Calculated properties

orthorhombic Si2TaZr3 in No. 42, neutral missing Ta atom (v(Ta)), calculated in a cell of 36 atoms by DFT-LDA => DOS within ~0.4 eV of EF 0.590 states/eV per atom
Na3HCl2 in P-3m1 by hybrid DFT (HSE06) => calculated bandgap energy 5.12 eV
wurtzite-derived N3PZn2 by r2SCAN-L => calculated largest Eg near the Fermi energy 2.834 eV, calculated E_gap (HOMO-LUMO) 2.834 eV; vs experimental value: band gap = 3.7 eV (powder, diffuse reflectance)
Hg2ZnSTe2 in Cm, As substituting for Te (site 2 of 4), 12.5% As by hybrid DFT (HSE06) => calculated E_gap (HOMO-LUMO) 0.000 eV
tetragonal Ag2AsInTe4 in No. 82, Bi on the As site (Bi(As)), substituted fraction x = 1/4 by r2SCAN+D3(BJ) (remark: doubtful: it includes the strain energy of another functional's geometry) => substitutional energy -0.69 eV
GaTi3, (111) film, thickness t ≈ 9 Å by optB86b-vdW+SOC => electron work function 4.45 eV
hexagonal NScSnTi in No. 186, neutral Ti-on-Sn antisite (Ti(Sn)), 32-atom host supercell, chemical potentials taken from the elemental phases by DFT (PBEsol) => defect formation enthalpy ΔHf 1.38 eV
K2NbSnO6 in Fm-3m, neutral Sn vacancy, 40-atom cell by DFT (PBEsol) => DOS within ~0.4 eV of EF 0.339 states/eV per atom
monoclinic ClCsHORb (010) in No. 8, film thickness 10.8 Å by MACE-MPA-0 (machine-learned potential) (remark: doubtful) => surface energy 0.38 J m-2
tetragonal AsCa2NZn in No. 123 by vdW-DF-cx => DOS within ~0.4 eV of EF 0.116 states/eV per atom
orthorhombic TiV5 in No. 65 by DFT (r2SCAN) => DOS within ~0.2 eV of EF 1.611 states/eV per atom
trigonal Mo3TaTi2 in No. 156 by DFT (r2SCAN) => cell length a 4.575 Å, lattice constant c 5.343 Å, ρ 9.678 g/cc, mean NN distance 2.660 Å, shortest interatomic distance d_min 2.654 Å